monoclinic hafnium oxide, (100)-oriented surface, 10.0 Å thick by r²SCAN → calculated lowest direct band-gap energy E_dir 4.230 eV [expt.: bulk HfO2 (monoclinic, P21/c): smallest direct gap = 5.61 eV (powder, 300 K, diffuse reflectance)]
CoCuK2H6 (P-3m1, no. 164) by PBEsol → calculated lowest direct band-gap energy E_dir 1.220 eV
ordered W0.4Mo0.6S2 (Cm, no. 8), two-dimensional crystal, 2 ML by HSE06+D3(BJ) → calculated lowest direct band-gap energy E_dir 2.183 eV [expt.: W0.4Mo0.6S2 (alloy, P63/mmc): optical gap = 1.83 eV (film, 5.2 nm, A exciton peak in optical transmission)]
AgScBaS2Se (Cmcm, no. 63), (110)-oriented surface, 11.5 Å thick by MS-B86bl → calculated lowest direct band-gap energy E_dir 1.960 eV
BiMgS2Br, (100) thin film, approximately 13 Å thick, indexed in the ordered unit cell, with Sb on the outermost Bi sites by HSE06 → calculated lowest direct band-gap energy E_dir 2.036 eV
Nb3AsP2 (Fdd2, no. 43), (010)-oriented surface, 7.1 Å thick by HSE06 (remark: doubtful: the gap is so narrow that the bands may be crossed or inverted) → calculated lowest direct band-gap energy E_dir 0.036 eV
Pb3Se2Te (P-3m1, no. 164), (11-20)-oriented surface, 8.8 Å thick by r2SCAN+rVV10 → calculated lowest direct band-gap energy E_dir 1.396 eV
ordered In0.5Al0.5Sb (P-4m2, no. 115), (100)-oriented surface, 20.2 Å thick by HSE06 → calculated lowest direct band-gap energy E_dir 1.348 eV
Pt2HfS6 (R-3, no. 148) by GW (G₀W₀@PBEsol) → calculated lowest direct band-gap energy E_dir 2.136 eV
strontium orthosilicate (Sr2SiO4) (Fddd, no. 70), (010)-oriented surface, 7.6 Å thick by HISS → calculated lowest direct band-gap energy E_dir 4.320 eV
sodium peroxide (NaO) (Immm, no. 71), (010)-oriented surface, 14.5 Å thick by HISS → calculated lowest direct band-gap energy E_dir 3.853 eV
AlInSrTe4 (P4/nbm, no. 125), (100)-oriented surface, 8.2 Å thick by HSE12 → calculated lowest direct band-gap energy E_dir 2.571 eV
Sn3S2Se4 (C2/m) by GLLB-SC → calculated lowest direct band-gap energy E_dir 1.656 eV
Pb2OF2 (P42/nmc, no. 137), (100)-oriented surface, 12.3 Å thick by r²SCAN → calculated lowest direct band-gap energy E_dir 3.771 eV
ordered Ga0.8Al0.2As (Cm, no. 8) by HSE06@PBE → calculated lowest direct band-gap energy E_dir 1.494 eV [expt.: Ga0.8Al0.2As (alloy, F-43m): band gap = 1.7 eV (film, host layers of quantum well solar cell)]
LaBiO3 (Pnma), (100) surface, 6.5 Å film by r²SCAN → calculated lowest direct band-gap energy E_dir 2.992 eV
ordered Cd0.5Zn0.5S0.5Se0.5 (Pmn21, no. 31), (100)-oriented surface, 8.1 Å thick by HSE06 → calculated lowest direct band-gap energy E_dir 2.912 eV [expt.: Cd0.5Zn0.5S0.5Se0.5 (wurtzite, P63mc): band gap = 2.45 eV (film, 300 K, optical transmission)]
MoWZrS6 (Cm, no. 8) by HSE06+D3 → calculated lowest direct band-gap energy E_dir 0.921 eV
BiAlSe (P21/m, no. 11), two-dimensional crystal, number of layers: 1 by HSE06+D3 → calculated lowest direct band-gap energy E_dir 1.670 eV
BaTeSe2 (C2/c, no. 15), (001)-oriented surface, 3.6 Å thick by HSE12 → calculated lowest direct band-gap energy E_dir 2.259 eV
RuCa2H6 (Fm-3m, no. 225), (111)-oriented surface, 4.1 Å thick by HSE12s → calculated lowest direct band-gap energy E_dir 3.900 eV
CuScBaSe3 (P21/m, no. 11), (010)-oriented surface, 8.0 Å thick by HSE06 → calculated lowest direct band-gap energy E_dir 2.621 eV
ordered Ge0.6Si0.4 (I41/amd, no. 141), (001)-oriented surface, H-passivated thin film, t = 20.9 Å by PBEsol → calculated lowest direct band-gap energy E_dir 0.563 eV
KCsSiH6 (F-43m, no. 216), (110)-oriented surface, 5.7 Å thick by HISS+SOC → calculated lowest direct band-gap energy E_dir 3.683 eV